* W3Ge2Si4 (Cm, #8), (001) plane strained biaxially by +2.25%, remaining dimensions unchanged: r²SCAN mean distance to the nearest neighbour 2.634 Å, shortest distance from Ge to its first shell of neighbours 2.628 Å, longest distance from Ge to its first shell of neighbours 2.747 Å
* Sc3GaO6 (R3, #146), (11-20) plane strained biaxially by +3%, remaining dimensions unchanged: revTPSS mean electron mass 1.61 electron masses
* CaSi (P6_3/mmc, #194): TPSS density of states within about 0.2 eV of the Fermi level 0.346 states/eV per atom, mean Fermi velocity 9.453 10⁵ m/s
* Zr2GeSiO8 (I-4, #82), -2% equibiaxial strain in (001): GGA-PBEsol strain normal to the (001) plane 1.874 %
* LiInO2 (I4_1/amd, #141), ε = +2% along [001], all other strain components zero: PET-OMAD-S (machine-learned potential) lowest optical phonon at the zone centre (negative if imaginary) 126.5 cm⁻¹
* BaCdBiF (P4/nmm, #129), uniaxial [001] strain of +2%: GGA-PBE energy relative to the unstrained cell 0.891 meV/atom, uniaxial stress, positive in tension 0.516 GPa
* Cu2ScAlO4 (C2/m, #12): r²SCAN (remark: doubtful) hole mass (harmonic mean over directions) 5.322 m_e
* Ga2InBAs4 (Pm, #6): GGA-PBEsol volume 21.5 Å³ per atom
* ScBiFe2O6 (R3, #146), alternating spin-up and spin-down (0001) planes: GGA-PBEsol (remark: doubtful) energy relative to the ferromagnetic start -224.4 meV per Fe atom
* In2PAs (P-4m2, #115): GFN1-xTB (tight binding) bulk modulus 60 GPa
* Fe3Ni4 (C2/m, #12): WC density of states within about 0.2 eV of the Fermi level 0.951 states/eV per atom, spin polarisation near the Fermi level -66.04 %, largest spin moment on one atom 2.725 μB
* NaPF4 (Cmcm, #63): r²SCAN energy of formation -2.52 eV per atom
* SrMgF4 (P4/mmm, #123): PET-MAD-S 1.6 (machine-learned potential) volume 13.0 Å³ per atom [experimental value: SrMgF4 (P21): volume 13.31 Å³/atom (298 K, diffraction)]
* quartz-type GeO2: GGA-PBEsol lowest optical phonon at the zone centre (negative if imaginary) 118.4 cm⁻¹, mean electronic relative permittivity 3.176, long-wavelength refractive index (mean over directions) 1.782, birefringence (extraordinary less ordinary index) 0.031 [experimental value: refractive index 1.735 (quartz), size of the birefringence 0.04 (hexagonal); GeO2 (P42/mnm): electronic permittivity 4.1 (in the basal plane)]
* Ti3SiGe4 (P-43m): PET-OMat-S (machine-learned potential) volume 24.5 Å³ per atom
* HfSnS2Se2, 2D slab, uniaxially strained in-plane by +2%, normal to a shortest lattice vector, remaining dimensions unchanged: r²SCAN (remark: doubtful) electron affinity 6.24 eV
* PbC3 (P-4m2): PET-OMat-S (machine-learned potential) volume 12.1 Å³ per atom
* PdAs2O6 (P-31m): PET-OMat-S (machine-learned potential) shear modulus (Hill average) 62.01 GPa, Young's modulus (Hill average) 161.1 GPa, elastic constant C11 299.8 GPa, elastic constant C12 131.2 GPa, elastic constant C13 66.57 GPa, elastic constant C33 160.8 GPa
* Gd3CeO4 (Amm2, #38): SevenNet-0 (machine-learned potential) volume 19.5 Å³ per atom
* BN (F-43m, #216): PBE+D3 static permittivity 6.9 [experimental value: static permittivity 7.1 (zincblende)]
* PbHg5S6 (Pm, #6): GGA-PBE energy of formation -0.18 eV per atom
* Al3InN4 (Pm-3m, #221), uniaxial [110] strain of -3%: DFT-LDA lowest optical phonon at the zone centre (negative if imaginary) 141.5 cm⁻¹
* trigonal GeSb4Te7, +0.5% equibiaxial strain in (0001): rev-vdW-DF2 strain normal to the (0001) plane -0.534 %
* Co2NiSi6 (P-3m1, #164): rSCAN density of states within about 0.2 eV of the Fermi level 0.209 states/eV per atom
* CoPdSi4 (R-3m), -3% uniaxial strain along [0001]: AM05 volume 13.9 Å³ per atom
* InNbP2I2 (P2/m, #10), under 3 GPa pressure: PBE+D3(BJ) longest distance from Nb to its first shell of neighbours 2.432 Å, change in volume -6.938 %
* GeSi6C7 (R3m), +0.5% uniaxial strain along [11-20]: HSE06+D3(BJ) calculated smallest direct gap 4.093 eV
* ScInN2 (Imma, #74): GGA-PBEsol (remark: doubtful) hole mass (harmonic mean over directions) 0.559 m_e
* Fe2CoNi (P4/mmm, #123), -0.5% equibiaxial strain in (001): GGA-PBEsol net moment 1.60 μB per atom
* Co3NiSi4 (R3): GFN1-xTB (tight binding) volume 11.7 Å³ per atom
* ZrTi3Se8 (C222, #21): GFN1-xTB (tight binding) density of states within about 0.4 eV of the Fermi level 0.961 states/eV per atom
* W2Ag (Fmmm, #69): GGA-PBE density of states within about 0.2 eV of the Fermi level 0.724 states/eV per atom, mean Fermi velocity 4.980 10⁵ m/s